Computed values

DFT (PBEsol) run on Ag4PdPt [Pmmm] finished: volume = 15.9 Å³ per atom
PBEsol+D3(BJ) run on Cl2Rb [I4/mmm] finished: volume = 30.5 Å³ per atom
DFT (r2SCAN) run on In6As5Sb [P-4m2] finished: volume = 29.6 Å³ per atom
DFT (PBEsol) run on ordered Cs0.4Li0.6I [C2/m], at 2 gigapascals finished: lattice constant a = 16.05 Å, lattice constant b = 4.463 Å, lattice constant c = 10.21 Å, density = 4.620 g/cm³, mean distance to the nearest neighbour = 2.872 Å, shortest distance from Li to its first shell of neighbours = 2.644 Å [measured: Cs0.4Li0.6I (C2/m): a = 16.668, b = 4.721, c = 10.987 Å (on the paper's own axes)]
DFT (PBEsol) run on RuSi2W [P-6m2] finished: elastic constant C13 = 199.5 GPa, elastic constant C33 = 409.9 GPa, elastic constant C44 = 174.4 GPa, Drude plasma energy (mean over directions) = 4.320 eV, Drude plasma energy (in the basal plane) = 4.884 eV, Drude plasma energy (along c) = 2.880 eV
HSEsol run on BaCu2 [P6/mmm] finished: elastic constant C13 = 27.84 GPa, elastic constant C33 = 52.03 GPa, elastic constant C44 = 22.15 GPa, Poisson's ratio (Hill average) = 0.291, longitudinal speed of sound in a polycrystal = 3.309 km/s, transverse speed of sound in a polycrystal = 1.798 km/s
PET-OMat-S (machine-learned potential) run on CNNb2Ti2 [Pm] (remark: without LO-TO splitting) finished: highest zone-center phonon frequency = 642 cm⁻¹
TM run on P2SrZn2 [I4/mmm] finished: formation energy = -0.64 eV per atom
DFT (PBEsol) run on AsIr2SbSe2 [P21], ε_[001] = -1.5%, uniaxial (remark: without LO-TO splitting) finished: highest zone-center phonon frequency = 266 cm⁻¹
r²SCAN+rVV10 run on Mn2O6Zr [P-31m] (remark: not the ground state) finished: net magnetic moment = 0.67 μB per atom
DFT-LDA run on AgHfVO5 [C2/c] (remark: doubtful) finished: hole mass (harmonic mean over directions) = 5.151 m_e
AM05 run on Ru3RhSn8 [P422], -1% biaxial strain in the (100) plane finished: density of states within about 0.4 eV of the Fermi level = 0.571 states/eV per atom